Simulation summary

When gamma-InSe in R3m is calculated with rev-vdW-DF2, the volume per atom is 29.8 Å^3/atom. We ran DFT-r2SCAN on LiZrSb in P4/nmm and found that its magnetic moment per atom is 0.00 μB/atom. We ran DFT-r2SCAN on the (21-30) surface of Ta2Co3Si in P63/mmc and found that its vacuum work function is 4.28 eV. We ran r2SCAN+rVV10 on Cs2Pb2Se3 in C2/c and found that its magnetic moment per atom is 0.00 μB/atom. When rhombohedral Al$_4$C$_3$ in R$\bar{3}$m, rhombohedral is calculated with G₀W₀@r2SCAN, the calculated E$_g$^G₀W₀ is 2.38 eV. Experiment gives it a band gap of 3.0 eV (approximate value). When cubic Ni$_{12}$FeGe$_3$ in Im$\bar{3}$m, cubic is calculated with DFT-r2SCAN, the calculated E$_{gap}$ is 0.00 eV. When ErNiGa2 in Cmcm is calculated with DFT-r2SCAN (remark: 4f moments left out), the magnetic moment per atom is 0.00 μB/atom. We ran r2SCAN+rVV10 on orthorhombic InCdBr$_3$ in Pnma, orthorhombic and found that its volume per atom is 29.4 Å^3/atom. We ran harmonic phonons (r2SCAN+U, with PBEsol+U's Born charges) on rhombohedral Ni$_2$CdTeO$_6$ in R3, rhombohedral and found that its lowest q = 0 optical phonon wavenumber at the r2SCAN+U level (negative for an unstable mode) is 116 1/cm, its r2SCAN+U wavenumber of the highest optical mode at Γ excluding the non-analytical term is 686 1/cm, its wavenumber of the softest cell-doubling mode from r²SCAN+U (negative when imaginary) is 83 1/cm, its r2SCAN+U most negative phonon frequency (0 if no imaginary modes) is 0 1/cm, its highest r2SCAN+U phonon frequency is 697 1/cm and its average phonon frequency (r2SCAN+U) is 356 1/cm. When wurtsalt ZrZnN$_2$ in P3m1, trigonal is calculated with DFT-r2SCAN, the r2SCAN-calculated ε$_{inf}$ is 7.95. When hexagonal CrHfGe in P$\bar{6}$2m, hexagonal is calculated with DFT-r2SCAN, the largest local moment is 2.40 μB, the saturation magnetisation μ_0M_s is 0.48 T, the absolute spin polarisation at the Fermi level is 29 % and the min(E$_{non}$-FM) − E$_{FM}$ is 38 meV per magnetic atom. We ran DFT-r2SCAN on alpha-quartz SiO2 in P3221 and found that its volume per atom is 12.6 Å^3/atom. Measurements on SiO2 (P3221) find a volume of 12.55 Å³/atom (diffraction). When tetragonal InAg$_4$ in I4/m, tetragonal is calculated with DFT-r2SCAN, the magnetic moment per atom is 0.00 μB/atom. We ran r2SCAN+rVV10 on monoclinic Sc$_3$PTe$_3$ in P2$_1$/m, monoclinic and found that its magnetic moment per atom is 0.00 μB/atom. When Sb3AsTe3 in R-3m is calculated with r2SCAN+rVV10, the volume per atom is 30.6 Å^3/atom. We ran DFT-r2SCAN on the (10$\bar{1}$0) face of hexagonal Sn$_2$GaFe$_3$ in P6/mmm, hexagonal and found that its vacuum work function is 4.50 eV. When the (100) face of monoclinic FeSr$_2$SbO$_6$ in C2/m, monoclinic is calculated with band alignment (HSE06, as a correction to r2SCAN+rVV10) (remark: from the mean of two faces 2.2 eV apart; about 1.6 eV less on a face of like energy), the HSE06 CBO vs. InP at the lowest-energy facet is 2.13 eV. When monoclinic Au$_7$Ag$_3$ in C2/m, monoclinic is calculated with DFT-r2SCAN, the magnetic moment per atom is 0.00 μB/atom. When the (100) face of monoclinic CuGe$_2$P$_3$ in Cc, monoclinic is calculated with r2SCAN+rVV10 (remark: may be polar), the E$_{surf}$ is 1.13 J/m2. We ran r2SCAN+rVV10 on orthorhombic NbZrB$_2$ in Amm2, orthorhombic and found that its calculated density is 6.89 g/cm3, its formation energy with respect to competing phases is 47 meV per atom, its cohesive energy E$_c$ is 7.14 eV atom⁻¹ and its Fermi-level density of states is 0.34 per eV per atom. When the (20$\bar{2}$1) face of hexagonal Rh$_3$CeB$_2$ in P6/mmm, hexagonal is calculated with DFT-r2SCAN, the E$_{surf}$ is 1.84 J/m2. When rhombohedral UN in R$\bar{3}$m, rhombohedral is calculated with DFT-r2SCAN, the largest local moment is 1.55 μB, the saturation magnetisation μ_0M_s is 0.00 T, the absolute spin polarisation at the Fermi level is 0.00 % and the min(E$_{non}$-FM) − E$_{FM}$ is -16 meV per magnetic atom. Measurements on UN (phase not stated) find an ordered moment of 0.75 μB (for U, 12 K, neutron diffraction). When a neutral Cu monovacancy in monoclinic HgCu$_2$SiTe$_3$Se in Cm, monoclinic (Cu-rich growth conditions) is calculated with DFT-r2SCAN, the defect formation energy is 0.04 eV. We ran r2SCAN+rVV10 on monoclinic PrAsO$_3$ in P2$_1$/c, monoclinic and found that its volume per atom is 14.1 Å^3/atom. When the (110) surface of C15 ZrFe2 in Fd-3m is calculated with DFT-r2SCAN, the E$_{surf}$ is 2.48 J/m2. We ran DFT-r2SCAN on tetragonal CuHf$_2$Sb$_3$ in P$\bar{4}$m2, tetragonal and found that its magnetic moment per atom is 0.00 μB/atom. We ran DFT-r2SCAN on cubic SnHfCu$_2$ in Fm$\bar{3}$m, cubic and found that its G-modulus is 30 GPa and its Young's modulus is 85 GPa. When orthorhombic In$_2$ZnAg$_2$S$_5$ in C222$_1$, orthorhombic is calculated with G0W0 with spin-orbit coupling, the calculated E$_{gap}$ is 1.74 eV. When the (110) surface of Ta3W13 in Pm-3m (slab: large) is calculated with DFT-r2SCAN, the r²SCAN adsorption energy of F is -1.539 eV. We ran rev-vdW-DF2 on Sb4Te3Se3 in Cm and found that its calculated density is 6.09 g/cm3 and its formation energy with respect to competing phases is 4 meV per atom. We ran DFT-HSE06 on triclinic SrSi$_7$P$_{10}$ in P1, triclinic and found that its calculated direct band gap is 1.48 eV and its calculated energy gap including spin-orbit interaction is 1.36 eV. When a neutral C monovacancy in trigonal Nb$_2$HfC$_3$ in P$\bar{3}$m1, trigonal is calculated with DFT-r2SCAN, the vacancy-induced change in total magnetic moment is 0.00 μB.